tetragonal Hf₄VC₅ (I4/mmm) | PBEsol | heat of formation: -0.82 eV per atom
orthorhombic LaAsTe (Pnma) | HSE06 | heat of formation: -1.51 eV per atom
trigonal Sc₃UCo₆Ge₂ (P3m1) | PBEsol | heat of formation: -0.49 eV per atom
MgAg2TiS4 (I-4) | r2SCAN | heat of formation: -1.02 eV per atom
roquesite (copper indium sulfide) | optPBE-vdW | heat of formation: -0.59 eV per atom; vs measured: formation enthalpy = -221.7 kJ/mol
TaNbTe8 (P422) | SCAN | heat of formation: -0.29 eV per atom
tetragonal Ir₄Pd₅ (I4/mmm) | PET-OMat-S (machine-learned potential) | heat of formation: 0.12 eV per atom
tetragonal La₅Tl₃ (I4/mcm) | HSE06 (remark: doubtful: it includes the strain energy of another functional's geometry) | heat of formation: -0.47 eV per atom
hexagonal Sc₃ZnGa₃Ge₂ (P-62m) | HSE06 (remark: doubtful: it includes the strain energy of another functional's geometry) | heat of formation: -0.58 eV per atom
Al5PAsSb3 (R3m) | LDA (remark: doubtful: it includes the strain energy of another functional's geometry) | heat of formation: -0.26 eV per atom
monoclinic ScAgF₄ (P2₁/c) | HSE06 | heat of formation: -3.16 eV per atom
orthorhombic Ag₂CdSnS₂Se₂ (Fmm2) | LDA (remark: doubtful: it includes the strain energy of another functional's geometry) | heat of formation: -0.31 eV per atom
WMoSSe3 (Pmc21) | r2SCAN (remark: doubtful: it includes the strain energy of another functional's geometry) | heat of formation: -0.74 eV per atom
tetragonal Hf₂Ge (I4/mcm) | r2SCAN-L (remark: doubtful: it includes the strain energy of another functional's geometry) | heat of formation: -0.64 eV per atom
monoclinic Ca₃Y₃As₂PS₃ (Cm) | PBEsol | heat of formation: -1.83 eV per atom
NbS3-I (P-1) | LDA (remark: doubtful: it includes the strain energy of another functional's geometry) | heat of formation: -1.00 eV per atom
cubic Ca₄Ag₁₆Bi₃Sb (P-43m) | PET-MAD-S 1.6 (machine-learned potential) | heat of formation: -0.22 eV per atom
monoclinic RhAsP (P2₁/c) | HSE06 | heat of formation: -0.81 eV per atom
In2SnGeO7 (Cm) | r2SCAN | heat of formation: -1.80 eV per atom
hexagonal BaCa₃Pd (P6₃/mmc) | PET-MAD-S 1.6 (machine-learned potential) | heat of formation: -0.29 eV per atom
SrPbCrReO6 (F-43m) | PBEsol (remark: doubtful) | heat of formation: -1.95 eV per atom
tetragonal TiRuPtAl (P4mm) | PET-OMat-S (machine-learned potential) | heat of formation: -0.87 eV per atom
monoclinic Mo₂TiSe₃Te₃ (Cm) | SCAN+rVV10 (remark: doubtful: it includes the strain energy of another functional's geometry) | heat of formation: -0.57 eV per atom
orthorhombic Ta₄NbW₃Ir₂ (Amm2) | rMS-RPBEl (remark: doubtful: it includes the strain energy of another functional's geometry) | heat of formation: -0.25 eV per atom
monoclinic Hf₇ZrSi₂C₄ (Cm) | r2SCAN | heat of formation: -0.92 eV per atom
monoclinic ZrAlNb₂C₃ (Cm) | SCAN (remark: doubtful: it includes the strain energy of another functional's geometry) | heat of formation: -0.44 eV per atom
rhombohedral VMo₂C₂ (R-3m) | OFR2 (remark: doubtful: it includes the strain energy of another functional's geometry) | heat of formation: -0.31 eV per atom
Sc3Pd2Zn3 (P-62m) | HSE06 (remark: doubtful: it includes the strain energy of another functional's geometry) | heat of formation: -0.67 eV per atom
tetragonal Au₈Sb (I4/mmm) | OFR2 (remark: doubtful: it includes the strain energy of another functional's geometry) | heat of formation: 0.05 eV per atom
Zr3Ni4Bi2Sb2 (I-42m) | GAM | heat of formation: -0.19 eV per atom
tetragonal YRh₄Ge₂ (P4₂/mnm) | r2SCAN | heat of formation: -0.75 eV per atom
tetragonal BaMgAu₂Ga (I-4m2) | vdW-DF-C09 (remark: doubtful: it includes the strain energy of another functional's geometry) | heat of formation: -0.61 eV per atom